{"formula": "Sr2HfTiO6", "sg": "I4/m", "xc": "SevenNet-l3i5 (machine-learned potential)", "lowest optical phonon at the zone centre (negative if imaginary) [cm⁻¹]": -42.42}
{"formula": "Li6NBr3", "sg": "I4/m", "case": "started as Cm", "xc": "SevenNet-l3i5+D3(BJ) (machine-learned potential)", "energy of formation [eV/atom]": -1.2}
{"formula": "Sc3Y3AlN7", "sg": "Cm", "case": "same cell size and shape as Sc3In3AlN7", "xc": "r²SCAN", "computed smallest direct gap [eV]": 1.074}
{"formula": "MnFe2Ni9", "sg": "P-3m1", "case": "under biaxial strain of +1.5% in the (0001) plane", "xc": "PET-OMat-S (machine-learned potential)", "volume [Å³/atom]": 11}
{"formula": "Zn2SeTe", "sg": "P3m1", "case": "at 8 GPa", "xc": "GGA-PBEsol", "computed smallest direct gap [eV]": 0.665, "expt.": "ZnSe0.5Te0.5 (alloy, F-43m) at ambient pressure: band gap = 2.12 eV"}
{"formula": "Ti2V2Si3Hf", "sg": "Pmmm", "xc": "GGA-PBE", "volume [Å³/atom]": 15}
{"formula": "CsNaHI", "sg": "P4mm", "xc": "SevenNet-l3i5+D3(BJ) (machine-learned potential)", "elastic constant C11 [GPa]": 27.74, "elastic constant C12 [GPa]": 9.93, "elastic constant C13 [GPa]": 2.99, "elastic constant C33 [GPa]": 27.71, "elastic constant C44 [GPa]": -0.29}
{"formula": "InSc3O6", "sg": "R3", "xc": "SevenNet-0 (machine-learned potential)", "shear modulus (Hill average) [GPa]": 66.78, "Young's modulus (Hill average) [GPa]": 176.4, "elastic constant C11 [GPa]": 271.5, "elastic constant C12 [GPa]": 141.2, "elastic constant C13 [GPa]": 110.6, "elastic constant C33 [GPa]": 221.5}
{"formula": "CuZn3O4", "sg": "Imm2", "xc": "GGA-PBEsol", "volume [Å³/atom]": 11}
{"formula": "PbCaZrHfO6", "sg": "F-43m", "xc": "GGA-PBEsol", "mean electron mass [m_e]": 0.37}
{"formula": "PbSi5Ge6", "sg": "P3m1", "case": "-1% axial strain in the [0001] direction", "xc": "SevenNet-l3i5 (machine-learned potential)", "volume [Å³/atom]": 24}
{"formula": "Y3ScIn2N6", "sg": "Pmmm", "case": "under biaxial strain of +3% in the (001) plane", "xc": "GLLB-SC", "computed smallest direct gap [eV]": 0.861}
{"formula": "BiSb3S6", "case": "two-dimensional crystal, both in-plane lattice constants changed by +1.6%", "xc": "HSE", "computed band gap [eV]": 1.1}
{"formula": "tetragonal AgGaS2", "xc": "PBE0@PBE", "computed band gap [eV]": 2.9, "expt.": "band gap = 2.73 eV"}
{"formula": "2H-Ag", "xc": "GGA-PBE", "density of states within about 0.2 eV of the Fermi level [states/eV per atom]": 0.283, "mean Fermi velocity [10⁵ m/s]": 13.52, "shear modulus (Hill average) [GPa]": 28.17, "Young's modulus (Hill average) [GPa]": 76.60, "elastic constant C11 [GPa]": 137.9, "elastic constant C12 [GPa]": 81.35, "expt.": "Ag (Fm-3m): Young's modulus = 83 GPa (polycrystal, annealed, commercial purity); Ag (fcc, Fm-3m): shear modulus = 28 GPa"}
{"formula": "W2GeSiO8", "sg": "Cmm2", "xc": "GGA-PBEsol", "energy of formation [eV/atom]": -2.0}
{"formula": "Sr2NiWO6", "sg": "P4/mbm", "xc": "CHGNet 0.3.0 (machine-learned potential)", "volume [Å³/atom]": 13, "expt.": "Sr2NiWO6 (I4/m): volume = 12.22 Å³/atom (diffraction)"}
{"formula": "Ce2RuAlO6", "sg": "P4/mmm", "xc": "GGA-PBEsol", "remark": "doubtful", "density of states within about 0.2 eV of the Fermi level [states/eV per atom]": 1.492}
{"formula": "Pb3HfNb2O9", "sg": "P4/mmm", "xc": "SevenNet-l3i5 (machine-learned potential)", "lowest optical phonon at the zone centre (negative if imaginary) [cm⁻¹]": -70.44}
{"formula": "CdZnSi2O6", "sg": "R3", "case": "+4.5% (0001) biaxial strain, out-of-plane dimension fixed", "xc": "PET-OMat-S (machine-learned potential)", "energy relative to the unstrained cell [meV/atom]": 57.72, "mean in-plane stress, positive in tension [GPa]": 17.40}
{"formula": "La2LuAlO6", "sg": "P4/mmm", "xc": "r²SCAN", "computed band gap [eV]": 1.6}
{"formula": "LiAu2H6", "sg": "P321", "xc": "RPBE+D3", "density of states within about 0.2 eV of the Fermi level [states/eV per atom]": 0.107}
{"formula": "Ag5NiSn2", "sg": "Pmm2", "case": "+1.6% axial strain in the [001] direction", "xc": "RPBE", "volume [Å³/atom]": 19}
{"formula": "SnSSe", "case": "two-dimensional crystal, both in-plane lattice constants changed by +6%", "xc": "r²SCAN+D3(BJ)", "mean electron mass [m_e]": 0.40}
{"formula": "δ′-NbN", "sg": "P63/mmc", "case": "+2.4% uniaxial strain along [0001], other dimensions held", "xc": "GGA-PBE", "remark": "without LO-TO splitting", "top optical phonon [cm-1]": 601}
{"formula": "PbGeSi14", "sg": "P-4m2", "xc": "rSCAN", "remark": "doubtful: the gap is so narrow that the bands may be inverted", "hole mass (harmonic mean over directions) [m_e]": 0.199}
{"formula": "Li6ZnO4", "sg": "P42/nmc", "xc": "GGA-PBE", "lowest optical phonon at the zone centre (negative if imaginary) [cm⁻¹]": 135.1}
{"formula": "BaSr2Sn3O9", "sg": "P4/mmm", "case": "under biaxial strain of -0.8% in the (001) plane", "xc": "rigid-ion Morse (force field)", "volume [Å³/atom]": 14}
{"formula": "InN", "sg": "F-43m", "case": "under biaxial strain of -1% in the (001) plane", "xc": "GGA-PBEsol", "remark": "without LO-TO splitting", "top optical phonon [cm-1]": 469, "expt.": "InN (F-43m): highest zone-centre phonon = 457 cm⁻¹ (film, Raman scattering)"}
{"formula": "Ba2ZrHfO6", "sg": "P4/mmm", "case": "initial symmetry P4/mmm", "xc": "GGA-PBE", "volume [Å³/atom]": 15}
{"formula": "TaCu", "sg": "P4/mmm", "xc": "GGA-PBE", "density [g/cm³]": 13.40, "mean distance to the nearest neighbour [Å]": 2.771, "lattice constant a [Å]": 2.789, "lattice constant c [Å]": 3.894, "mean distance from the Cu site to its 14 nearest neighbours [Å]": 2.937}
{"formula": "Ca2AuInO4", "sg": "P4/mmm", "case": "same cell size and shape as Ca2AuGaO4", "xc": "GGA-PBE", "density of states within about 0.2 eV of the Fermi level [states/eV per atom]": 0.165}